Task: estimate the HSE06+D3(BJ) result for triclinic C10H18Br2N4S2Sn (space group P-1, #2) (at 1.5 GPa).
Answer: theoretical band gap 4.56 eV

Q: What does HSEsol give for TiCrB4 (space group P6/mmm) (on the lattice of MnCrB4)?
A: The theoretical band gap is 0.00 eV.

Task: estimate the HSE12s result for orthorhombic Fe7Ni5 (space group Pmm2, #25).
Answer: theoretical band gap 0.00 eV

Q: What does r²SCAN+SOC give for monoclinic Sr2YScAg4Zn4 (space group C2/m, #12) (+2.25% shear strain between [001] and [010])?
A: The theoretical band gap is 0.00 eV.

Q: What does PBEsol+DMFT give for rhombohedral VRe (space group R-3m, #166)?
A: The theoretical band gap is 0.00 eV.

Task: estimate the TPSSh result for orthorhombic KTlCdZrS4 (space group I222, #23).
Answer: theoretical band gap 3.25 eV

Task: estimate the HSE result for triclinic Ba2OHI (space group P-1, #2) (P-1 order with 57% unlike pairs).
Answer: theoretical band gap 4.17 eV

Q: What does r²SCANh give for cubic AgYPo2 (space group Fd-3m, #227)?
A: The theoretical band gap is 1.46 eV.

Task: estimate the LDA result for tetragonal V5Zn2Al (space group I4/mmm, #139).
Answer: theoretical band gap 0.00 eV

Task: estimate the HSE result for CdSn4Se5 (space group I4/mmm) (remark: doubtful).
Answer: theoretical band gap 0.26 eV

Task: estimate the HSE result for Mg2Sc2Pd3Pt9 (space group I4/mmm).
Answer: theoretical band gap 0.00 eV

Q: What does MVS give for tetragonal Pd3Ag2 (space group P4/mmm, #123)?
A: The theoretical band gap is 0.00 eV.

Task: estimate the optB88-vdW result for orthorhombic InB3N2P2 (space group Pmm2, #25) (-3% biaxial strain in the (010) plane).
Answer: theoretical band gap 0.00 eV

Task: estimate the SCAN+rVV10 result for orthorhombic barium metasilicate (space group P212121, #19) (at 1.5 GPa).
Answer: theoretical band gap 5.33 eV

Q: What does HSE06+D3(BJ) give for monoclinic C2I4O2Pt2 (space group C2/c, #15) (+0.8% biaxial strain in the (010) plane)?
A: The theoretical band gap is 2.55 eV.

Q: What does HSE give for tetragonal CdZn3O4 (space group P-4m2, #115) (-1.5% biaxial strain in the (001) plane)?
A: The theoretical band gap is 1.79 eV.
In the lab, CdZn3O4 (alloy, P63mc) shows a band gap of 2.46 eV (film, near-band-edge luminescence).

Task: estimate the LDA result for monoclinic CdPbHg6Se8 (space group Pm, #6).
Answer: theoretical band gap 0.00 eV

Q: What does HSE give for monoclinic InAlS2 (space group Cm, #8)?
A: The theoretical band gap is 1.23 eV.

Task: estimate the HSE06+D3(BJ) result for monoclinic C7H11NO4 (space group P21, #4) (at 4 GPa).
Answer: theoretical band gap 6.12 eV

Task: estimate the HSE result for Sc6ZrTiO2 (space group Cm).
Answer: theoretical band gap 0.00 eV

Q: What does DD-RSH-CAM give for orthorhombic Mg8SeTe7 (space group Fmm2, #42) (-0.75% biaxial strain in the (100) plane)?
A: The theoretical band gap is 3.55 eV.

Q: What does HSE give for BaSrAl4S8 (space group C222) (-1% biaxial strain in the (100) plane)?
A: The theoretical band gap is 4.87 eV.

Task: estimate the ωB97X result for triclinic C4H12F4O2Se2Sn2 (space group P-1, #2) (+2.4% uniaxial strain along [100], other dimensions held).
Answer: theoretical band gap 9.22 eV

Q: What does HSE give for trigonal InGa3P4 (space group P3m1, #156) (-3% biaxial strain in the (10-10) plane, other dimensions held)?
A: The theoretical band gap is 1.59 eV.

Q: What does HSE give for tetragonal GeZrTi2O8 (space group P422, #89)?
A: The theoretical band gap is 1.87 eV.

Task: estimate the HSE result for rhombohedral Lu2TeS (space group R3m, #160).
Answer: theoretical band gap 0.00 eV

Q: What does HSE give for monoclinic Mg2MnCl6 (space group C2/m, #12) (spins alternating (110) planes)?
A: The theoretical band gap is 5.50 eV.

Q: What does BLYP give for orthorhombic Mn2SeTe (space group Pmmn, #59) (on the lattice of Cd2SeTe)?
A: The theoretical band gap is 0.00 eV.
As measured, Mn2SeTe (alloy, P63mc) has a band gap of 2.7 eV (film, UV-visible optical transmission).

Task: estimate the HSE result for tetragonal Li2CdSiTe4 (space group I-42m, #121) (-2.25% uniaxial strain along [001], other dimensions held).
Answer: theoretical band gap 2.13 eV

Q: What does vdW-DF3-opt2 give for rhombohedral selenium (space group R-3, #148) (at 4.5 GPa)?
A: The theoretical band gap is 0.51 eV.
Measurements on Se (rhombohedral (Se6 rings), R-3) at ambient pressure find a band gap of 1.9 eV.

Q: What does r²SCAN give for Yb2H3Br (space group P-3m1) (remark: 4f levels left out)?
A: The theoretical band gap is 2.26 eV.

Q: What does SCAN give for Cs2Cu2ZrTe4 (space group C222)?
A: The theoretical band gap is 1.54 eV.